Simulation summary

Rb3NbS4 [Pnma, no. 62] by HSE06 => theoretical lowest direct bandgap 3.42 eV
LiSi7S [P-3m1, no. 164] by GW (G0W0 from r2SCAN) => theoretical band gap 1.46 eV
NaInSn6 [Fm-3m, no. 225] by PBEsol => logarithmically averaged phonon energy ħω_log 6.5 meV, London penetration depth λ_L in the clean limit 41 nm, intrinsic coherence length ξ_0 68 nm, superconducting gap variation over the Fermi surface 33 %, λ⟨ω²⟩ 83 meV²
Sr2SnI6 [R-3m, no. 166] by r2SCAN+rVV10 => enthalpy of formation -1.46 eV per atom
ScTaS4 [P2/m] by HSE06 => theoretical band gap 0.73 eV
Hg2Mo4Te3Se5 [Pm, no. 6] by r2SCAN+rVV10 => frequency of the lowest Γ-point optical mode 14 cm⁻¹, maximum phonon frequency ω_max at Γ (with NAC) 336 cm⁻¹
HgPt4S5 [C2/c, no. 15] by r2SCAN => ε_inf 11.83
NbSiAs [P4/nmm, no. 129] by r2SCAN => intraband plasma energy at the r2SCAN level 2.14 eV, r2SCAN square-wire resistivity ρ (w = 8 nm, T = 300 K) 82.4 μΩ cm, phonon-limited resistivity at 77 K from the Ziman formula (r2SCAN) 5.26 μΩ cm, temperature coefficient of resistivity (TCR) due to electron-phonon scattering at 300 K, calculated with r2SCAN 0.38 % per K, Drude transport lifetime τ_tr at T = 300 K 26.0 fs, ratio of the largest to the smallest principal resistivity calculated with r2SCAN 1.38
NiAs-type NiBi [P63/mmc] by r2SCAN+rVV10 => ρ 11.73 g cm⁻³, signed distance to the hull of all other phases (positive above) 4 meV/atom, crystal binding energy relative to isolated atoms 3.73 eV per atom, DOS at the Fermi level 0.62 per eV per atom
delta-YH2 [Fm-3m] by r2SCAN => phonon-limited resistivity at 300 K along the most conductive direction (r2SCAN) 15.97 μΩ cm, ratio of the largest to the smallest principal resistivity calculated with r2SCAN 1, phonon-limited resistivity at 77 K from the Ziman formula (r2SCAN) 2.08 μΩ cm, temperature coefficient of resistivity (TCR) due to electron-phonon scattering at 300 K, calculated with r2SCAN 0.41 % per K, Drude transport lifetime τ_tr at T = 300 K 13.6 fs, intraband plasma energy at the r2SCAN level 4.75 eV [experiment: YH2 (Fm-3m): plasma energy = 4.45 eV (film, ellipsometry)]
lithium uranate [Pbam, no. 55] by r2SCAN => ρ 6.43 g cm⁻³, signed distance to the hull of all other phases (positive above) 20 meV/atom, crystal binding energy relative to isolated atoms 5.75 eV per atom
alpha-tin monoxide by optB86b-vdW => volume per atom 17.7 A^3/atom [experiment: volume = 17.46 Å³/atom (diffraction)]